Calculated properties

- Ag<sub>3</sub>SbSe<sub>3</sub>Te (R3m): HSE06 hybrid DFT volume 38.1 Å³ per atom
- MgZr3Rh4 (R-3m): DFT (PBEsol) volume 16.7 Å³ per atom
- La<sub>2</sub>Pd<sub>2</sub>SiAs (P-6m2): r2SCAN meta-GGA volume 22.6 Å³ per atom
- WRu6Al5 (Cmmm): DFT (PBEsol) volume 13.4 Å³ per atom
- NaCl-type MgTe: MS-B86bl volume 26.7 Å³ per atom; vs observed: MgTe (P63mc): volume = 33.00 Å³/atom (diffraction)
- Cs2CuMnCl6 (I4/mmm): DFT (PBEsol) volume 25.3 Å³ per atom
- CoPt<sub>2</sub>Al<sub>4</sub> (P2/m): r2SCAN meta-GGA volume 14.4 Å³ per atom
- Ti2Sb2TeSe (Imm2): PET-MAD-S 1.6 (machine-learned potential) volume 22.5 Å³ per atom
- Ca<sub>2</sub>PtAu (Amm2): PET-OMat-S (machine-learned potential) volume 24.5 Å³ per atom
- ZnTeO<sub>3</sub> (Pnma): DFT (PBEsol) volume 11.9 Å³ per atom; vs observed: ZnTeO3 (Pbca): volume = 14.46 Å³/atom (diffraction)
- ZrTiNb<sub>2</sub>Mn<sub>8</sub> (P3m1): HISS (remark: doubtful: the cells may be in different spin or electronic states, so their differences needn't come from the stated change) volume 12.8 Å³ per atom
- Cu<sub>4</sub>Al<sub>4</sub>S<sub>4</sub>TeSe<sub>3</sub> (Pm): DFT (PBEsol) volume 20.3 Å³ per atom